DFT (PBE) gives aluminum niobate (Imm2) (+3% biaxial strain in the (001) plane, other dimensions held) (remark: doubtful) an average electron effective mass of 3.44 m_0. DFT-LDA gives ordered Ti0.5Zr0.5O2 (Cmmm) (on the lattice of HfZrO4) (remark: doubtful) an average electron effective mass of 1.03 m_0. DFT-LDA predicts that ordered Ge0.5Sn0.5O (Pmm2) (remark: doubtful: it includes the strain energy of another functional's geometry) has an E_f of -1.30 eV/atom. When LaOF (P4/nmm) is measured, the volume is 16.32 Å³/atom (diffraction). MACE-MPA-0 (machine-learned potential) gives tetragonal lanthanum oxyfluoride a cell volume per atom of 16.4 Å³ per atom. DFT (PBE) gives vanadium molybdenum tantalum carbide (VMo2TaC4) (R3m) (-4.5% biaxial strain in the (10-10) plane) a N(E) within ~0.2 eV of EF of 0.488 states/eV per atom, an E_strain of 83.68 meV per atom and an average of the two in-plane principal stresses (tension taken as positive) of -29.19 GPa. DFT (PBE) predicts that magnesium iridium phosphide (MgIrP2) (R3m) (at 1 GPa) has a volumetric strain of -1.135 %. MACE-MPA-0 (machine-learned potential) predicts that GaAlP2 (P-4m2) has a B0 of 88 GPa. PBE+U gives Eu2Ni12Ga5 (R-3m) a largest local magnetic moment (spin contribution) of 6.660 μ_B. DFT (PBE) predicts that CInNTi (R3m) has an E_f of -0.06 eV/atom. DFT-LDA gives copper germanide (Pm-3m) a N(E) within ~0.2 eV of EF of 0.298 states/eV per atom and an average band velocity magnitude at EF of 10.11 10⁵ m/s. DFT (PBE) gives nickel carbonate (R-3c) (no spin) a computed band gap of 0.00 eV. PET-OMAD-S (machine-learned potential) predicts that the Li-Sn compound Li7Sn2 (Cmmm) has a Hill shear modulus of 22.03 GPa, a Hill-averaged Young's modulus of 52.35 GPa, an isotropic Poisson ratio (VRH) of 0.188, a speed of sound (longitudinal, polycrystalline) of 4.324 km s⁻¹, a shear sound speed (polycrystalline) of 2.680 km s⁻¹ and a Debye temperature from elastic constants of 340.8 K. DFT (PBEsol) gives tungsten hafnium oxide (WHfO4) (Cmmm) (at 8 GPa) a lattice constant a of 6.717 angstrom, a b-axis lattice constant of 6.878 angstrom, a unit-cell edge length c of 2.987 angstrom, a ρ of 10.26 g/cm3 and a mean nearest-neighbour (NN) spacing of 2.001 angstrom. Experimentally, YIn3 (Pm-3m) at ambient pressure has a volume of 24.33 Å³/atom (diffraction). r2SCAN+SOC predicts that the Y-In compound YIn3 (Pm-3m) (at 10 GPa) has a cell volume per atom of 21.7 Å³ per atom. Measurements on SnO2 (P42/mnm) find a band gap of 3.6 eV (n-type). mBJ predicts that tin dioxide (P6222) has a computed minimum direct energy gap of 4.419 eV. DFT (PBE) predicts that CaO2SeTi (P3m1) has a Debye temperature from elastic constants of 399.6 K.